Computed values

monoclinic BaPbZr2O6 in Cm, #8; DFT-PBEsol (remark: doubtful); harmonic mean of the directional hole effective masses 1.634 m0
trigonal ordered In0.5Sc0.5N in P3m1, #156; DFT-PBEsol; C33 158.5 GPa; C44 48.48 GPa
rhombohedral Si2HfMo2N5 in R3m, #160; PET-OMat-S (machine-learned potential); lowest zone-center optical phonon frequency (negative if imaginary) -34.40 cm⁻¹
tetragonal Ca2TiRuO6 in I4/m, #87; SevenNet-0 (machine-learned potential) (remark: without LO-TO splitting); highest optical phonon frequency at Γ 739 cm⁻¹
tetragonal CaMgNCl in I-4m2, #119; DFT-PBE (remark: doubtful); harmonic mean of the directional hole effective masses 3.727 m0
tiemannite (mercury selenide), under biaxial strain of +2.4% in the (111) plane; Stillinger-Weber (force field); E(ε) − E(0) 8.423 meV per atom; avg. in-plane stress (+ = tension) 1.961 GPa
tetragonal Ti2MnCo in P4/mmm, #123; DFT (r2SCAN); density of states within about 0.2 eV of the Fermi energy 0.376 states/eV per atom; average band velocity magnitude at EF 2.763 10⁵ m/s
TaNbVN3 in Pm, +1.2% biaxial strain in the (100) plane; DFT (r2SCAN); unit-cell edge length a 4.957 Å; cell length b 2.928 Å; c-axis length 8.535 Å; crystallographic density Dx 9.833 g/cm3; avg. NN distance rNN 2.167 Å; min. Nb–1NN distance 2.160 Å
γ′-trinickel aluminide; DFT (r2SCAN); density of states within about 0.2 eV of the Fermi energy 0.578 states/eV per atom; average band velocity magnitude at EF 3.186 10⁵ m/s; spin polarization near EF -62.43 %; max. atomic spin moment ms 0.325 μB; vs measured: ordered moment 0.075 μB (cubic Cu3Au type (L1_2), for Ni, magnetisation)
MoSe2, sheet; DFT (r2SCAN); electron affinity 4.1 eV
In2AlSb2As in P3m1, +2.4% biaxial strain in the (0001) plane; DFT (r2SCAN); E(ε) − E(0) 11.62 meV per atom; avg. in-plane stress (+ = tension) 2.419 GPa
tetragonal Na2MnCoAs2 in P-4m2, #115, +1.6% (110) biaxial strain, out-of-plane dimension fixed; DFT-PBEsol (remark: doubtful); magnetic moment per atom 0.3 μB per atom
Pb2ZrSnO6 in Amm2; DFT-PBEsol; computed band gap 2.3 eV
YIn2Al2N5 in Cm, +1% uniaxial strain along [010]; RPBE; harmonic mean of the directional hole effective masses 1.853 m0
orthorhombic AuPb2Ge2 in Aea2, #41; DFT-PBEsol; density of states within about 0.2 eV of the Fermi energy 0.444 states/eV per atom
hexagonal HfTaN2 in P-6m2, #187, at 2 GPa; PW91; density of states within about 0.2 eV of the Fermi energy 0.320 states/eV per atom; average band velocity magnitude at EF 4.947 10⁵ m/s
trigonal CoAuCu in P3m1, #156; EAM (force field); volume 14 A^3/atom
monoclinic SnSi3C2Ge2 in Cm, #8, ε_[100] = +1%, uniaxial; DFT-PBE; largest Si–ligand distance in the first coordination shell 2.079 Å; avg. transverse strain εT -0.170 %
tetragonal NbWAl6 in P4/mmm, #123, at 12 GPa; r2SCAN+SOC; density of states within about 0.2 eV of the Fermi energy 0.362 states/eV per atom
orthorhombic Ga3Sb2As in Imm2, #44; DFT-PBEsol; K0 56 GPa
YAl3Ga2N6 in P3m1; PET-MAD-S 1.6 (machine-learned potential); ΔHf -1.0 eV per atom
monoclinic Pt2Co2GeSi3 in Pm, #6; DFT-PBEsol; average nearest-neighbor distance at the 10-coordinate Co site 2.539 Å
orthorhombic W2MoSi6 in C222, #21, at 2.5 GPa; PET-OMat-S+D3(BJ) (machine-learned potential); volume 13 A^3/atom
cubic KTiHf2O6 in Fm-3m, #225; MACE-MPA-0 (machine-learned potential); aggregate compressional wave velocity VP 6.365 km s⁻¹; speed of sound (shear waves, polycrystal) 3.452 km s⁻¹; θD^el 477.8 K
GaAlO3 in R3, on the lattice of InAlO3; DFT-PBEsol (remark: doubtful: the result may have an error that comes from the set-up or the analysis); average distance from the Ga site to its first coordination shell 2.059 Å
Tl2ZnZrS4 in C2/m, +2% biaxial strain in the (001) plane; DFT-PBE; largest Tl–ligand distance in the first coordination shell 3.788 Å; lattice strain perpendicular to the (001) planes -2.066 %
MoSSe, 2D form; DFT-PBEsol; unit-cell edge length a 3.203 Å; avg. NN distance rNN 2.435 Å; thickness between the outermost atoms 3.225 Å
orthorhombic Zn3SiTe in Pmmm, #47; MACE-MPA-0 (machine-learned potential) (remark: doubtful: it relaxed to a cell whose proportions differ from the given one's by over 8%); volume 23 A^3/atom
tetragonal LiH2N in P42/ncm, #138; HSE06@PBE; computed band gap 4.9 eV
HfGeO4 in C2/m; SevenNet-0+D3(BJ) (machine-learned potential); K0 146 GPa; vs measured: HfGeO4 (I41/a): bulk modulus 242 GPa
orthorhombic Ru2CoPtAl4 in Cmmm, #65; r2SCAN+rVV10 (remark: doubtful: it includes the strain energy of another functional's geometry); ΔHf -0.8 eV per atom
tetragonal Cu2ZnSnO4 in P4mm, #99, at 4 GPa; PBE+D3(BJ); density of states within about 0.2 eV of the Fermi energy 0.347 states/eV per atom